[HSE06] silver tetrathiophosphate [Pmn2_1, orthorhombic]: lattice constant a = 7.753 Å, b-axis length = 6.881 Å, lattice constant c = 6.594 Å, ρ = 4.558 g/cm^3, mean nearest-neighbor separation = 2.239 Å, average distance between P and its 4 nearest neighbours = 2.056 Å [measured: a = 7.647, b = 6.858, c = 6.506 Å (diffraction, on the paper's own axes)]
[r²SCAN] B2 ruthenium aluminide [Pm-3m, cubic]: lattice constant a = 2.982 Å, ρ = 8.015 g/cm^3, mean nearest-neighbor separation = 2.583 Å, average distance between Al and its 8 nearest neighbours = 2.583 Å [measured: a = 2.992 Å (diffraction), density 7.95 g/cm³ (B2)]
[r²SCAN] β-Si3N4 [P63/m], +2% uniaxial strain along [0001]: lattice constant a = 7.578 Å, lattice constant c = 2.964 Å, ρ = 3.161 g/cm^3, mean nearest-neighbor separation = 1.732 Å, shortest bond length from Si to its first coordination sphere = 1.729 Å, distance from Si to its farthest first-shell neighbor = 1.751 Å [measured: unstrained Si3N4 (β, P63/m): a = 7.595 Å, density 3.2 g/cm³ (whisker)]
[HSE06] H2SeSr2 [I4/mmm, tetragonal]: lattice constant a = 3.962 Å, lattice constant c = 12.91 Å, ρ = 4.198 g/cm^3, mean nearest-neighbor separation = 2.624 Å